Relaxed structures from a DFT study of Pt on Zr's site in ZrSiO4 (I41/amd)

They can include metastable forms and reference structures, such as a clean host or a free molecule. Learned potentials proposed many of the starting structures, and made any amorphous part.

A periodic cell (O64PtSi16Zr15, charge -1, net moment 1 μB), relaxed in HSE06 with forces of up to 0.17 eV/Å left:
96
Lattice="6.6226 -6.6226 5.988 6.6226 6.6226 5.988 -6.6226 -6.6226 5.988" pbc="T T T"
O -1.231 -1.66 2.665
O 1.201 -1.66 2.66
Si -0.016 -1.659 3.735
Zr 3.321 1.651 3.75
O 3.293 -2.872 4.159
O 3.293 -0.446 4.159
O -0.023 -2.88 4.803
O -0.023 -0.439 4.804
Zr -0.003 -4.964 5.257
Si 3.292 -1.659 5.251
O -4.519 -4.973 5.654
O -2.094 -4.958 5.671
O 2.096 -4.974 5.672
O 4.53 -4.95 5.666
O 4.529 1.631 5.666
O 2.097 1.655 5.672
O 2.029 -1.659 6.289
O 4.433 -1.659 6.373
Si -3.316 -4.962 6.741
Si 3.318 -4.967 6.742
Zr -0.021 -1.66 6.724
Si 3.318 1.649 6.742
Zr 6.62 4.965 6.741
O -0.006 -3.743 7.145
Pt 6.75 -1.66 7.141
O 0.001 -6.168 7.182
O 6.624 -6.135 7.17
O 6.687 -3.691 7.155
O 6.688 0.373 7.154
O 6.625 2.816 7.168
O -3.319 -6.18 7.815
O 3.32 -6.186 7.816
O 3.3 -3.76 7.823
O -3.32 -3.749 7.821
O 3.3 0.442 7.824
O 3.32 2.867 7.817
Zr -3.314 -8.28 8.238
Zr 3.29 -8.281 8.242
Si 0 -4.944 8.242
Si 6.637 -4.917 8.239
Zr 3.302 -1.66 8.195
Si 6.637 1.599 8.239
O -1.233 -8.283 8.631
O 1.208 -8.283 8.624
O -1.203 -1.659 8.656
O 1.213 -1.659 8.654
O 5.419 -1.659 8.728
O 7.976 -1.659 8.954
O -1.23 -4.906 9.293
O 1.23 -4.9 9.294
O 5.412 -4.925 9.311
O 7.841 -4.933 9.333
O 5.413 1.607 9.311
O 7.84 1.615 9.333
Si -0.011 -8.282 9.734
Zr 3.309 -4.964 9.732
Si 0.01 -1.659 9.749
Zr 3.309 1.646 9.736
Zr 9.944 1.653 9.742
Si 6.626 -1.66 9.841
O 3.278 -9.497 10.156
O 3.277 -7.066 10.156
O 3.317 -2.875 10.157
O 10.005 -2.886 10.182
O 3.317 -0.443 10.155
O 10.005 -0.433 10.181
O -0.003 -9.608 10.614
O -0.003 -6.956 10.614
O -0.001 -2.872 10.828
O -0.001 -0.446 10.827
O 6.577 -2.884 10.886
O 6.577 -0.435 10.885
Zr 0.004 -11.528 11.213
Si 3.252 -8.282 11.238
Zr 0.005 -5.035 11.209
Zr 6.62 -4.978 11.24
Si 3.307 -1.659 11.228
Si 9.954 -1.659 11.24
O 2.105 -4.968 11.642
O 4.528 -4.984 11.659
O 4.495 -8.281 12.297
O 2.09 -1.659 12.306
O 4.512 -1.66 12.316
O 8.719 -1.659 12.294
O 11.153 -1.659 12.333
O 2.075 -8.281 12.353
Si 3.307 -4.979 12.73
Zr 6.611 -1.658 12.779
O 6.616 -6.197 13.133
O 6.624 -3.774 13.169
O 3.303 -6.191 13.811
O 3.304 -3.761 13.804
Zr 3.344 -8.283 14.244
Si 6.623 -4.997 14.23
O 5.393 -5.034 15.281
O 7.852 -5.04 15.282

A periodic cell (O64PtSi16Zr15, charge +2, net moment 2 μB), relaxed in DD-RSH-CAM:
96
Lattice="6.6226 -6.6226 5.988 6.6226 6.6226 5.988 -6.6226 -6.6226 5.988" pbc="T T T"
O -1.201 -1.65 2.656
O 1.201 -1.65 2.656
Si 0 -1.661 3.737
Zr 3.336 1.651 3.752
O 3.374 -2.859 4.17
O 3.376 -0.447 4.164
O 0 -2.86 4.822
O -0.001 -0.451 4.81
Zr 0.001 -4.95 5.27
Si 3.427 -1.65 5.251
O -2.12 -4.958 5.663
O 2.121 -4.957 5.662
O -4.561 -4.94 5.683
O 4.562 -4.94 5.683
O 2.117 1.648 5.664
O 4.541 1.658 5.666
O 2.184 -1.656 6.314
O 4.645 -1.627 6.343
Si -3.329 -4.958 6.74
Si 3.33 -4.958 6.74
Zr 0 -1.672 6.693
Si 3.326 1.653 6.743
Zr 6.622 4.962 6.749
O 6.623 -6.084 7.134
O 0.003 -6.172 7.176
O -0.001 -3.752 7.154
Pt 6.62 -1.598 7.23
O 6.622 0.354 7.168
O 6.623 2.788 7.155
O 6.622 -3.58 7.292
O -3.318 -6.167 7.82
O 3.319 -6.167 7.819
O -3.343 -3.746 7.817
O 3.345 -3.746 7.817
O 3.332 0.442 7.815
O 3.327 2.859 7.823
Zr -3.313 -8.279 8.232
Zr 3.312 -8.28 8.23
Si 0.003 -4.96 8.232
Zr 3.238 -1.645 8.23
Si 6.623 -5.038 8.322
Si 6.623 1.606 8.262
O -1.206 -8.324 8.611
O 1.207 -8.33 8.609
O -1.196 -1.669 8.631
O 1.195 -1.668 8.631
O 5.418 -1.612 8.744
O 7.827 -1.612 8.743
O -1.195 -4.955 9.322
O 5.403 -4.951 9.323
O 7.844 -4.951 9.323
O 1.2 -4.943 9.32
O 5.417 1.617 9.327
O 7.829 1.617 9.327
Si 0.001 -8.455 9.659
Zr 3.287 -4.971 9.738
Si 0 -1.661 9.718
Zr 3.314 1.664 9.735
Zr 9.932 1.664 9.736
Si 6.623 -1.644 9.874
O 3.302 -2.857 10.145
O 9.945 -2.857 10.145
O 3.293 -0.447 10.149
O 9.954 -0.447 10.149
O 3.25 -9.482 10.158
O 3.245 -7.07 10.15
O -0.014 -7.031 10.564
O 0.002 -9.631 10.678
O 0 -2.861 10.809
O 0 -0.474 10.807
O 6.623 -2.881 10.854
O 6.623 -0.431 10.88
Zr 0 -11.636 11.112
Si 3.195 -8.272 11.237
Zr 0.001 -4.88 11.218
Si 3.297 -1.653 11.231
Si 9.95 -1.654 11.23
Zr 6.623 -4.99 11.282
O 2.082 -4.966 11.655
O 4.506 -4.975 11.652
O 4.436 -8.278 12.302
O 1.972 -8.245 12.325
O 2.083 -1.658 12.304
O 4.51 -1.655 12.3
O 8.736 -1.655 12.299
O 11.163 -1.658 12.304
Si 3.297 -4.969 12.731
Zr 6.624 -1.657 12.759
O 6.623 -6.215 13.114
O 6.622 -3.797 13.153
O 3.29 -6.18 13.804
O 3.297 -3.764 13.811
Zr 3.384 -8.267 14.218
Si 6.623 -5.021 14.203
O 5.408 -5.056 15.265
O 7.838 -5.056 15.265

A periodic cell (O64PtSi16Zr15, charge -1, net moment 1 μB), relaxed in DD-RSH-CAM:
96
Lattice="6.6226 -6.6226 5.988 6.6226 6.6226 5.988 -6.6226 -6.6226 5.988" pbc="T T T"
O -1.226 -1.653 2.662
O 1.188 -1.653 2.657
Si -0.02 -1.652 3.734
Zr 3.324 1.659 3.754
O 3.28 -2.858 4.155
O 3.28 -0.446 4.155
O -0.03 -2.865 4.802
O -0.03 -0.439 4.801
Si 3.264 -1.652 5.246
Zr -0.003 -4.957 5.255
O -4.509 -4.961 5.653
O 2.104 -4.967 5.672
O -2.101 -4.95 5.67
O 4.522 -4.937 5.669
O 4.523 1.632 5.669
O 2.104 1.663 5.672
O 2.006 -1.652 6.279
O 4.384 -1.652 6.374
Si -3.314 -4.954 6.741
Si 3.316 -4.961 6.743
Zr -0.026 -1.651 6.73
Si 3.317 1.656 6.742
Zr 6.618 4.97 6.733
O -0.009 -3.743 7.145
O 0.001 -6.153 7.181
O 6.625 -6.116 7.169
O 6.704 -3.684 7.168
Pt 6.786 -1.653 7.156
O 6.704 0.379 7.168
O 6.625 2.811 7.169
O -3.318 -6.164 7.814
O 3.321 -6.172 7.817
O 3.296 -3.761 7.824
O -3.317 -3.749 7.822
O 3.296 0.457 7.824
O 3.321 2.867 7.816
Zr -3.316 -8.275 8.234
Zr 3.29 -8.275 8.238
Si 0 -4.938 8.241
Si 6.641 -4.909 8.242
Zr 3.299 -1.652 8.186
Si 6.641 1.605 8.242
O -1.227 -8.275 8.628
O 1.197 -8.275 8.62
O -1.197 -1.652 8.66
O 1.208 -1.652 8.657
O 5.454 -1.652 8.707
O 7.977 -1.653 8.967
O -1.221 -4.906 9.294
O 1.221 -4.9 9.294
O 5.421 -4.916 9.31
O 7.836 -4.929 9.336
O 5.42 1.612 9.31
O 7.836 1.625 9.336
Si -0.014 -8.275 9.73
Zr 3.307 -4.954 9.733
Zr 3.307 1.65 9.732
Zr 9.947 1.66 9.741
Si 0.011 -1.652 9.75
Si 6.63 -1.652 9.847
O 3.279 -9.482 10.157
O 3.279 -7.068 10.157
O 3.325 -2.862 10.155
O 10.005 -2.872 10.182
O 3.325 -0.443 10.155
O 10.005 -0.432 10.182
O -0.004 -9.591 10.615
O -0.004 -6.959 10.614
O 0.001 -2.86 10.826
O 0.001 -0.444 10.826
O 6.574 -2.87 10.887
O 6.574 -0.434 10.887
Zr 0.007 -11.511 11.212
Si 3.257 -8.275 11.239
Zr 0.007 -5.038 11.212
Zr 6.62 -4.971 11.244
Si 3.309 -1.652 11.226
Si 9.956 -1.652 11.239
O 2.114 -4.966 11.642
O 4.522 -4.978 11.658
O 4.491 -8.275 12.298
O 2.098 -1.652 12.302
O 4.503 -1.652 12.316
O 8.728 -1.652 12.292
O 11.147 -1.652 12.331
O 2.088 -8.274 12.355
Si 3.309 -4.973 12.729
Zr 6.607 -1.652 12.779
O 6.614 -6.184 13.134
O 6.623 -3.774 13.169
O 3.306 -6.178 13.81
O 3.304 -3.763 13.802
Zr 3.353 -8.275 14.249
Si 6.622 -4.989 14.229
O 5.401 -5.021 15.282
O 7.844 -5.027 15.283
